Within DFT-PBEsol, V3Mn3Sn2 (P-6m2) (+1.6% biaxial strain in the (0001) plane) is found to have an average volume per atom of 14.3 Å³/atom.
HfSnS4 (P-3m1) (at 0.5 GPa) was studied in GLLB-SC, where its electron band mass equals 0.47 m₀.
A sheet of CdI2 (+2% biaxial strain in its plane) was studied in DFT-r2SCAN, where its directionally averaged hole effective mass (harmonic mean) equals 0.668 m₀, its E_strain equals 4.518 meV/atom and its average in-plane stress (tensile positive) equals 0.682 N/m.
Within SevenNet-0+D3(BJ) (machine-learned potential), KCdSb (P4/nmm) (-1.5% [110] uniaxial strain) is found to have an average volume per atom of 31.0 Å³/atom.
ZrGeO4 (Cmmm) was studied in SevenNet-l3i5+D3(BJ) (machine-learned potential), where its average volume per atom equals 11.4 Å³/atom. As measured, ZrGeO4 (I41/a) has a volume of 10.41 Å³/atom (diffraction).
A 2D form of ZrSnS4 (in-plane strain: +0.5%, biaxial) was studied in DFT-PBEsol, where its calculated E_g^dir equals 0.817 eV.
Within DFT-PBEsol, GaAl (R-3m) (+1.5% biaxial strain in the (10-10) plane) is found to have a calculated VBM–CBM gap of 0.00 eV.
AlInAsSb (Pmm2) was studied in HSEsol, where its calculated E_g^dir equals 0.803 eV.
Within DFT-r2SCAN, Ta2AsP (Imm2) (under uniaxial strain of +4.5% in the [010] direction, other dimensions fixed) (remark: doubtful: the average over energy may be far from the value at the Fermi level itself, and can even change the other way) is found to have a density of electronic states g(E) within roughly 0.2 eV on either side of the Fermi level of 0.131 states/eV per atom.
Within DFT-PBE, Si2N2O (Cmc2_1) ((001)-plane biaxial strain: +1%, cell clamped out of plane) is found to have a calculated VBM–CBM gap of 4.76 eV.
Within DFT (LDA), RuPtNi6 (Pmm2) is found to have a density of electronic states g(E) within roughly 0.2 eV on either side of the Fermi level of 1.893 states/eV per atom, a spin polarization near the Fermi level of -8.79 % and a maximum local spin moment of 0.569 μB.
Within PBE+U, Rb2CuCoF6 (C2/m) is found to have an enthalpy of formation of -2.48 eV/atom.
A 2D form of WSSe (in-plane strain: +0.75%, biaxial) was studied in GFN1-xTB (tight binding) (remark: without LO-TO splitting), where its highest phonon wavenumber at q = 0 (without LO–TO splitting) equals 418 cm-1.
Within MACE-MPA-0 (machine-learned potential), MgMnTi4O8 (F-43m) is found to have a speed of sound (longitudinal, polycrystalline) of 6.960 km/s, an aggregate shear-wave velocity V_S of 2.817 km/s and a Debye characteristic temperature from elastic data of 422.1 K.
Within DFT-PBEsol, HfZr2GeO8 (P-4m2) (at 4 GPa) is found to have a volume change of -2.099 %.
Within PBE+D3(BJ), RbNaO8Br2 (R3m) is found to have a unit cell dimension a of 5.711 Å, a unit-cell edge length c of 26.82 Å, a crystal density of 2.606 g/cm3 and an average nearest-neighbor distance of 1.835 Å.
Within PET-MAD-S 1.6 (machine-learned potential), Mg2HgSTe2 (P3m1) is found to have an average volume per atom of 30.6 Å³/atom.
Ti2NbVO8 (Pmmm) (ε_biax = -0.5% in the (001) plane) was studied in DFT-PBE, where its average volume per atom equals 10.8 Å³/atom.
MnAl (Pm-3m) was studied in DFT-PBE, where its density of electronic states g(E) within roughly 0.2 eV on either side of the Fermi level equals 0.999 states/eV per atom, its mean Fermi speed equals 2.692 10⁵ m/s, its spin polarization near the Fermi level equals -83.24 % and its maximum local spin moment equals 1.859 μB. In experiments on MnAl (τ, P4/mmm), the ordered moment is 1.94 μB (for Mn).
TeBr2 (P4_2/mnm) was studied in DFT (LDA), where its electron band mass equals 0.38 m₀.
GaInN2 (Cm) was studied in DFT-PBE, where its average volume per atom equals 13.8 Å³/atom.
BaZnF2Cl2 (R-3m) was studied in DFT-PBE, where its average volume per atom equals 25.1 Å³/atom.
Ga2Al2PAs3 (P-4m2) was studied in GW (G0W0 from PBE), where its calculated VBM–CBM gap equals 1.72 eV.
Within DFT-PBE, HfTiO4 (P2_1/m) (ε_biax = -2.4% in the (010) plane) is found to have an electron band mass of 1.50 m₀.
Within LDA+SOC, a 2D form of Zr2S3Se (in-plane strain: +0.8%, biaxial) (remark: doubtful) is found to have a directionally averaged hole effective mass (harmonic mean) of 1.392 m₀.
hexagonal Mn3Ga was studied in PET-OMat-S (machine-learned potential) (remark: not the ground state), where its enthalpy of formation equals -0.05 eV/atom.
Sr3Si2As4 (C2/c) was studied in DFT-PBEsol (remark: without LO-TO splitting), where its highest phonon wavenumber at q = 0 (without LO–TO splitting) equals 464 cm-1.
Within GFN1-xTB (tight binding), moissanite-6H (SiC) (ε_biax = +1% in the (10-10) plane) is found to have an electron band mass of 0.60 m₀. In the lab, unstrained SiC (6H, P63mc) shows an electron mass of 0.69 m_e.
Zn5S3SeTe (Imm2) (-1.5% biaxial strain in the (001) plane) was studied in DFT-r2SCAN, where its calculated VBM–CBM gap equals 1.52 eV.
Within PBE+D3, SnGeO4 (P-421m) (+2.25% shear strain between [100] and [001]) is found to have a calculated VBM–CBM gap of 0.18 eV.
Within PET-OMAD-S (machine-learned potential), SnSi4Ge5 (Imm2) (-1% biaxial strain in the (001) plane) is found to have an E_strain of 1.513 meV/atom and a mean biaxial stress (tension positive) of -1.101 GPa.
Within DFT-PBEsol, Cs2Ge2Cl3Br3 (Cm) (remark: doubtful) is found to have a static dielectric constant κ of 52.1.